First-principles data

According to EAM (force field), TiPd₂Ag₄ [C2/m, #12] (-1% [010] uniaxial strain) (remark: doubtful: it relaxed to a cell whose proportions differ from the given one's by over 8%) has a total energy per atom referenced to zero strain of 0.241 meV/atom and a stress along the uniaxial loading direction (positive for tension) of -0.459 GPa.

At the HSE06+D3 level, CS₂ [Pbcn, #60] (P = 2 GPa) shows a computed band gap of 3.34 eV.

According to HSE06, Y2PdMn3Al4 [P-4m2] has a net magnetic moment μ of 1.24 μ_B/atom.

According to AM05, Cr₅Ir [P4/mmm, #123] (ε_biax = +3% in the (001) plane) has a mean density of states in a window of roughly ±0.2 eV centred on E_F of 1.014 states/eV per atom.

At the BEEF-vdW level, Si9C7 [R3m] (at 2 GPa) shows an average volume per atom of 11.3 Å^3/atom.

At the HSE06 level, Ra₂SH₂ [I4/mmm, #139] shows an average volume per atom of 25.0 Å^3/atom.

At the r2SCAN level, Cs₂NpI₆ [Fm3̄m, #225] shows a net magnetic moment μ of 0.33 μ_B/atom.

At the r2SCAN+D3(BJ) level, ordered W₀.₂₅Mo₀.₇₅S₁.₅Se₀.₅ [Imm2, #44] (P = 2 GPa) shows a longest Se bond length in the first coordination shell of 2.516 Å and a ΔV/V_0 of -3.641 %.

According to PET-OMat-S (machine-learned potential), Fe₇Ga [I4/mmm, #139] has a K_0 of 130 GPa.

According to PBEsol+DMFT, Mg₂NiGaO₆ [R3, #146] has a maximum dynamically screened moment of a d shell in the paramagnetic state of 0.085 μB, a max. d-shell μ_inst of 1.209 μB and a quasi-particle mass in units of the bare band mass of 1.050.

At the r2SCAN level, a 2D form of ordered In₀.₇₅Ga₀.₂₅Te (-0.75% uniaxial strain along the shortest lattice vector) (remark: doubtful) shows an ionisation energy of 5.65 eV.

According to rVV10, ZrSnPt₃Se₁₀ [P3m1, #156] (ε_biax = +1.6% in the (0001) plane) has an average volume per atom of 24.0 Å^3/atom.

At the M06-HF level, Pb₂HfO₄ [I4/mmm, #139] (P = 12 GPa) shows a computed band gap of 8.96 eV.

At the HISS level, C₁₀H₂₄Cu₂N₄O₈ [P1̄, #2] (remark: not the ground state) shows a maximum local spin moment of 0.749 μB.

At the r2SCAN+D3(BJ) level, SeOI₂ [Pmmn, #59] shows an average electron effective mass of 0.32 m0.

At the HSE06 level, La₂AsSe [Pmmn, #59] shows a computed band gap of 0.00 eV.

According to r2SCAN, Mn₄GaC₂As [P6̄m2, #187] (P = 4.5 GPa) has a net magnetic moment μ of 1.11 μ_B/atom.

According to PBEsol, ordered PbCd₂Se₁.₅Te₁.₅ [Cm, #8] (P = 4.5 GPa) has a longest Se bond length in the first coordination shell of 2.796 Å and a ΔV/V_0 of -11.70 %.

At the r2SCAN level, ZrNi₂Si₂ [I4/mmm, #139] (applied [100]–[001] shear of +6.75%) shows a mean nearest-neighbour distance of 2.344 Å, a shortest Si–X distance (X in the first shell) of 2.221 Å and a longest Si bond length in the first coordination shell of 2.329 Å.

According to PET-OMAD-S (machine-learned potential), Au₄In [I4/m, #87] has a K_0 of 132 GPa.

According to r2SCAN, hexagonal perovskite BaNiO₃ (ε_biax = +2% in the (0001) plane) (remark: doubtful: two programs disagree under PBEsol) has a total energy per atom referenced to zero strain of 6.332 meV/atom.

At the LMBJ level, RbTaCl₆ [R3̄m, #166] (remark: doubtful) shows an average electron effective mass of 4.38 m0.

At the PET-MAD-S 1.6 (machine-learned potential) level, V₆Pb₂O [P3̄m1, #164] shows an elastic tensor component C44 of 67.30 GPa, a VRH Poisson's ratio of 0.356, a longitudinal sound velocity v_l (polycrystalline) of 4.506 km s⁻¹, a transverse wave speed c_T in a polycrystalline solid of 2.129 km s⁻¹ and a Debye temperature Θ_D from the average sound velocity of 291.8 K.

At the r2SCAN+D3(BJ) level, C₁₀H₆O₆ [C2/c, #15] (P = 4.5 GPa) shows an average volume per atom of 8.3 Å^3/atom. Measurements on C10H6O6 (C2/c) at ambient pressure find a volume of 10.47 Å³/atom (296 K, diffraction).